Calculated properties

silver(I) iodate in Pbca | r²SCAN+rVV10 | formation energy per atom -0.37 eV/atom [expt.: AgIO3 (Pca21): formation enthalpy -171 kJ/mol (at 298 K, from a thermochemical table)]
Ca2 Ge4 Pt1 Rh1 in Amm2 | r2SCAN | formation energy per atom -0.69 eV/atom
LaMg2Ga in Cmcm | r2SCAN | formation energy per atom -0.37 eV/atom
Br8 Hg3 Mn1 in R-3m | r²SCAN+U+rVV10 | formation energy per atom -0.70 eV/atom
Ba2 Np3 S8 in C2/m | r²SCAN+rVV10 | formation energy per atom -2.02 eV/atom
Ag2 Ga1 Mg1 in P6₃/mmc | r2SCAN | formation energy per atom -0.12 eV/atom
Co1 La4 O8 in C2/c | r²SCAN+U | formation energy per atom -3.12 eV/atom
Ag7 Al1 in Fm-3m | r2SCAN | formation energy per atom -0.02 eV/atom